Computed values

In experiments on unstrained YSeH (P-6m2), c = 3.888 Å. DFT-PBEsol predicts that YSeH [P-6m2] (-1.2% uniaxial strain parallel to [11-20]) has a lattice parameter c of 3.853 Å, a calculated density of 5.908 g/cm³, a mean NN distance of 2.414 Å, a shortest H–X distance (X in the first shell) of 2.172 Å, a longest H–X distance (X = first-shell neighbor) of 2.188 Å and a mean ε_trans of 0.243 %.

As measured, unstrained Ti (hcp, P63/mmc) has a = 2.95, c = 4.69 Å (298 K) and a density of 4.506 g/cm³ (298 K). DFT (LDA) gives α-Ti [P63/mmc] ((10-10) in-plane biaxial strain of -1.6%) a lattice parameter c of 4.454 Å, a calculated density of 5.015 g/cm³, a mean NN distance of 2.747 Å, a shortest Ti–X distance (X in the first shell) of 2.747 Å, a longest Ti–X distance (X = first-shell neighbor) of 2.892 Å and an out-of-plane strain ε⊥ for the (10-10) orientation of 1.818 %.

DFT-PBE gives TaNb3N4 [P-6m2] (+0.8% uniaxial strain along [11-20]) a lattice parameter c of 11.15 Å, a calculated density of 9.939 g/cm³, a mean NN distance of 2.209 Å, a shortest Nb–X distance (X in the first shell) of 2.208 Å, a longest Nb–X distance (X = first-shell neighbor) of 2.228 Å and a mean ε_trans of -0.195 %.

DFT-PBE predicts that LiAgClBr [P4/mmm] ((100) in-plane biaxial strain of -1.2%) has a lattice parameter c of 5.539 Å, a calculated density of 4.402 g/cm³, a mean NN distance of 2.770 Å, a shortest Li–X distance (X in the first shell) of 2.770 Å and an out-of-plane strain ε⊥ for the (100) orientation of 1.386 %.

DFT-PBE predicts that ZnAl2 [P-3m1] (remark: doubtful: the k-mesh, or the interpolation on it, may be too coarse) has a lattice parameter c of 6.991 Å, a calculated density of 4.100 g/cm³ and a longest Zn–X distance (X = first-shell neighbor) of 2.832 Å.

DFT-PBEsol gives ordered Hg0.5Zn0.5Se0.5Te0.5 [R3m] ((10-10) in-plane biaxial strain of -2%) a lattice parameter c of 20.91 Å, a calculated density of 7.048 g/cm³, a mean NN distance of 2.570 Å, a shortest Se–X distance (X in the first shell) of 2.533 Å, a longest Se–X distance (X = first-shell neighbor) of 2.612 Å and an out-of-plane strain ε⊥ for the (10-10) orientation of 2.249 %.

DFT-PBE gives ordered HfGe0.5Si0.5O4 [I-4] ((100) in-plane biaxial strain of +1%) a lattice parameter c of 10.67 Å, a calculated density of 7.833 g/cm³, a mean NN distance of 1.801 Å, a shortest O–X distance (X in the first shell) of 1.676 Å, a longest O–X distance (X = first-shell neighbor) of 1.792 Å and an out-of-plane strain ε⊥ for the (100) orientation of -0.826 %.

DFT-PBEsol predicts that HfCoNiSi2 [I-4m2] ((100) in-plane biaxial strain of -0.75%) has a lattice parameter c of 9.557 Å, a calculated density of 9.002 g/cm³, a mean NN distance of 2.348 Å, a shortest Co–X distance (X in the first shell) of 2.223 Å, a longest Co–X distance (X = first-shell neighbor) of 2.230 Å and an out-of-plane strain ε⊥ for the (100) orientation of 0.755 %.

When unstrained TiPdGe (P-62m) is measured, a = 6.603, c = 3.7 Å (293 K, diffraction). DFT-PBEsol gives TiPdGe [P-62m] (-3% uniaxial strain parallel to [11-20]) a lattice parameter c of 3.747 Å, a calculated density of 8.308 g/cm³, a mean NN distance of 2.519 Å, a shortest Pd–X distance (X in the first shell) of 2.430 Å, a longest Pd–X distance (X = first-shell neighbor) of 2.514 Å and a mean ε_trans of 1.106 %.

DFT-PBEsol predicts that CuC6 [P6/mmm] (remark: doubtful) has a lattice parameter c of 3.727 Å.

DFT-PBE predicts that ordered ZnSe0.4Te0.6 [R3m] ((10-10) in-plane biaxial strain of -2%) has a lattice parameter c of 50.92 Å, a calculated density of 5.447 g/cm³, a mean NN distance of 2.545 Å, a shortest Te–X distance (X in the first shell) of 2.614 Å, a longest Te–X distance (X = first-shell neighbor) of 2.641 Å and an out-of-plane strain ε⊥ for the (10-10) orientation of 1.568 %.

When unstrained SiC (moissanite (hexagonal), P63mc) is measured, the density is 3.2 g/cm³. When unstrained SiC (α, 19-layer, P3m1) is measured, a = 3.073, c = 47.75 Å. DFT-PBE gives 19H-SiC [P3m1] (-1% biaxial strain in the (10-10) plane) a lattice parameter c of 47.70 Å, a calculated density of 3.210 g/cm³, a mean NN distance of 1.886 Å, a shortest Si–X distance (X in the first shell) of 1.885 Å, a longest Si–X distance (X = first-shell neighbor) of 1.895 Å and an out-of-plane strain ε⊥ for the (10-10) orientation of 0.342 %.

When unstrained Ta0.5Hf0.5C (alloy, rock salt, Fm-3m) is measured, the density is 13.6 g/cm³ (X-ray diffraction). DFT-PBEsol gives HfTaC2 [P-4m2] ((100) in-plane biaxial strain of -2%) a lattice parameter c of 4.816 Å, a calculated density of 11.12 g/cm³, a mean NN distance of 2.080 Å, a shortest Ta–X distance (X in the first shell) of 2.055 Å, a longest Ta–X distance (X = first-shell neighbor) of 2.072 Å and an out-of-plane strain ε⊥ for the (100) orientation of 2.152 %.

r2SCAN+D3(BJ) gives CdAl2SnO6 [P-3m1] ((0001) in-plane biaxial strain of +0.75%) (remark: doubtful: two programs disagree under rev-vdW-DF2) a lattice parameter c of 13.13 Å.

DFT-PBE gives ordered PbS0.4Se0.6 [R-3m] (+0.5% uniaxial strain parallel to [11-20]) a lattice parameter c of 53.02 Å, a calculated density of 7.685 g/cm³, a mean NN distance of 3.056 Å, a shortest Pb–X distance (X in the first shell) of 3.017 Å, a longest Pb–X distance (X = first-shell neighbor) of 3.102 Å and a mean ε_trans of -0.152 %.

PBE+D3(BJ) gives SnO [Pmn21] (+1% uniaxial strain parallel to [001]) (remark: doubtful) a lattice parameter c of 3.951 Å.

DFT-PBE gives Sr2RuSnO6 [I4/m] ((100) in-plane biaxial strain of +1%) (remark: not the ground state) a lattice parameter c of 8.277 Å, a calculated density of 6.110 g/cm³, a mean NN distance of 2.140 Å, a shortest Ru–X distance (X in the first shell) of 2.000 Å, a longest Ru–X distance (X = first-shell neighbor) of 2.042 Å and an out-of-plane strain ε⊥ for the (100) orientation of -0.900 %.

DFT-PBEsol gives KCoNiIn9 [P-6m2] ((10-10) in-plane biaxial strain of -1.2%) a lattice parameter c of 4.216 Å, a calculated density of 7.250 g/cm³, a mean NN distance of 2.758 Å, a shortest In–X distance (X in the first shell) of 2.489 Å, a longest In–X distance (X = first-shell neighbor) of 3.290 Å and an out-of-plane strain ε⊥ for the (10-10) orientation of 0.961 %.

DFT-PBE gives SnPbGe2 [P-4m2] (-0.75% uniaxial strain parallel to [100]) a lattice parameter c of 6.354 Å, a calculated density of 6.192 g/cm³, a mean NN distance of 2.722 Å, a shortest Sn–X distance (X in the first shell) of 2.705 Å, a longest Sn–X distance (X = first-shell neighbor) of 2.710 Å and a mean ε_trans of 0.205 %.

DFT-PBE predicts that ZnGeTi2O6 [R3] (remark: doubtful) has a lattice parameter c of 14.60 Å.

DFT (r2SCAN) predicts that Sr2IrVO6 [I4/m] ((110) in-plane biaxial strain of +3%) has a lattice parameter c of 8.085 Å, a calculated density of 6.969 g/cm³, a mean NN distance of 2.053 Å, a shortest Ir–X distance (X in the first shell) of 1.997 Å, a longest Ir–X distance (X = first-shell neighbor) of 2.079 Å and an out-of-plane strain ε⊥ for the (110) orientation of -2.194 %.

DFT-PBEsol gives MnFePt6 [P4/mmm] ((100) in-plane biaxial strain of +1%) a lattice parameter c of 7.821 Å, a calculated density of 18.25 g/cm³, a mean NN distance of 2.722 Å, a shortest Mn–X distance (X in the first shell) of 2.731 Å and a longest Mn–X distance (X = first-shell neighbor) of 2.776 Å.

DFT (r2SCAN) predicts that CaCdZn10 [P6/mmm] (+1.2% uniaxial strain parallel to [11-20]) has a lattice parameter c of 8.441 Å, a calculated density of 6.671 g/cm³, a mean NN distance of 2.653 Å, a shortest Ca–X distance (X in the first shell) of 3.021 Å, a longest Ca–X distance (X = first-shell neighbor) of 3.414 Å and a mean ε_trans of -0.702 %.

In experiments on unstrained Si3N4 (β (hP14), P63/m), a = 7.608, c = 2.911 Å. In experiments on unstrained Si3N4 (β, P63/m), the density is 3.2 g/cm³ (whisker). DFT-PBEsol gives beta-Si3N4 [P63/m] (-2.25% biaxial strain in the (10-10) plane) a lattice parameter c of 2.846 Å, a calculated density of 3.270 g/cm³, a mean NN distance of 1.719 Å, a shortest Si–X distance (X in the first shell) of 1.715 Å, a longest Si–X distance (X = first-shell neighbor) of 1.739 Å and an out-of-plane strain ε⊥ for the (10-10) orientation of 1.667 %.

DFT-PBE predicts that Mg6Zn2CN [P4/mmm] ((100) in-plane biaxial strain of +0.8%) has a lattice parameter c of 8.780 Å, a calculated density of 3.017 g/cm³, a mean NN distance of 2.344 Å, a shortest N–X distance (X in the first shell) of 2.163 Å, a longest N–X distance (X = first-shell neighbor) of 2.193 Å and an out-of-plane strain ε⊥ for the (100) orientation of -0.547 %.

DFT-PBEsol predicts that FeNi2O3 [P-3m1] ((10-10) in-plane biaxial strain of +0.8%) (remark: not the ground state) has a lattice parameter c of 7.327 Å, a calculated density of 6.726 g/cm³, a mean NN distance of 2.068 Å, a shortest O–X distance (X in the first shell) of 2.049 Å, a longest O–X distance (X = first-shell neighbor) of 2.117 Å and an out-of-plane strain ε⊥ for the (10-10) orientation of -1.134 %.

DFT-PBEsol predicts that Hg4Sb [R-3m] (at 4.5 GPa) (remark: doubtful) has a lattice parameter c of 36.53 Å and a shortest Sb–X distance (X in the first shell) of 3.166 Å.

DFT-PBEsol predicts that TlGaBi2 [P4/mmm] (-1.6% uniaxial strain parallel to [100]) has a lattice parameter c of 4.984 Å, a calculated density of 10.34 g/cm³, a mean NN distance of 3.340 Å, a shortest Bi–X distance (X in the first shell) of 3.340 Å, a longest Bi–X distance (X = first-shell neighbor) of 3.462 Å and a mean ε_trans of 0.821 %.

DFT-PBEsol predicts that Sr2MnFeO6 [P4/mmm] ((100) in-plane biaxial strain of +1.6%) has a lattice parameter c of 3.844 Å, a calculated density of 5.665 g/cm³, a mean NN distance of 2.061 Å, a shortest Mn–X distance (X in the first shell) of 1.912 Å, a longest Mn–X distance (X = first-shell neighbor) of 1.922 Å and an out-of-plane strain ε⊥ for the (100) orientation of -0.964 %.

DFT-PBE gives Zn2HfSnO6 [R3] ((10-10) in-plane biaxial strain of +1.6%) a lattice parameter c of 14.64 Å, a calculated density of 7.164 g/cm³, a mean NN distance of 1.993 Å, a shortest Hf–X distance (X in the first shell) of 2.067 Å, a longest Hf–X distance (X = first-shell neighbor) of 2.172 Å and an out-of-plane strain ε⊥ for the (10-10) orientation of -0.811 %.

In the lab, unstrained Pd2Ge (Fe2P type, P-62m) shows a = 6.712, c = 3.408 Å and a density of 10.69 g/cm³ (X-ray density). DFT-PBEsol gives Fe2P-type Pd2Ge ((10-10) in-plane biaxial strain of +3%) a lattice parameter c of 3.546 Å, a calculated density of 10.48 g/cm³, a mean NN distance of 2.499 Å, a shortest Ge–X distance (X in the first shell) of 2.442 Å, a longest Ge–X distance (X = first-shell neighbor) of 2.833 Å and an out-of-plane strain ε⊥ for the (10-10) orientation of -3.670 %.

As measured, unstrained Ti2N (P42/mnm) has a density of 4.913 g/cm³ (X-ray density). As measured, unstrained Ti2N (rutile, P42/mnm) has a = 4.945, c = 3.034 Å. DFT-PBE gives ε-Ti2N (+1.5% uniaxial strain parallel to [100]) a lattice parameter c of 3.028 Å, a calculated density of 4.877 g/cm³, a mean NN distance of 2.079 Å, a shortest Ti–X distance (X in the first shell) of 2.079 Å, a longest Ti–X distance (X = first-shell neighbor) of 2.090 Å and a mean ε_trans of -0.531 %.